Simulation summary

Ag2AsCuSe4 [I-4, No. 82] / r2SCAN / volume per atom: 24.3 Å³/atom
ScTe (scandium monotelluride) [Fm-3m, No. 225] / r2SCAN / volume per atom: 25.5 Å³/atom [experiment: ScTe (P63/mmc): volume = 24.71 Å³/atom (293 K, diffraction)]
Ca2AlCrO5 [Ima2] / r2SCAN / volume per atom: 11.7 Å³/atom
Ca2MoO5 [P1] / HSE06 / volume per atom: 14.4 Å³/atom
SrCaAl4O8 [Imm2] / r2SCAN / volume per atom: 12.7 Å³/atom
CuFeO6Pr2 [P2_1/c, No. 14] / r²SCAN+U+rVV10 / volume per atom: 11.6 Å³/atom
Hf2InMo [Fm-3m, No. 225] / r2SCAN / volume per atom: 19.7 Å³/atom
Cl6InNa3 [P-31c, No. 163] / r²SCAN+rVV10 / volume per atom: 24.9 Å³/atom
BaKO9P3 [P-1, No. 2] / r²SCAN+rVV10 / volume per atom: 14.9 Å³/atom
AsAuCa [P6_3/mmc, No. 194] / r²SCAN+rVV10 / volume per atom: 22.0 Å³/atom
Li2Pd [P6/mmm] / r2SCAN / volume per atom: 13.8 Å³/atom [experiment: volume = 14.09 Å³/atom (diffraction)]
Sr3SbBO3 [P63/mmc] / r2SCAN / volume per atom: 21.1 Å³/atom
BaCoSiO4 (barium cobalt orthosilicate) [P6_3, No. 173] / HSE06+D3 / volume per atom: 14.5 Å³/atom
BaPd2Sn [P6_3/mmc, No. 194] / r²SCAN+rVV10 / volume per atom: 25.5 Å³/atom
HgNSc3 [Pm-3m, No. 221] / r2SCAN / volume per atom: 17.3 Å³/atom
CuIY [P-3m1, No. 164] / r²SCAN+rVV10 / volume per atom: 27.4 Å³/atom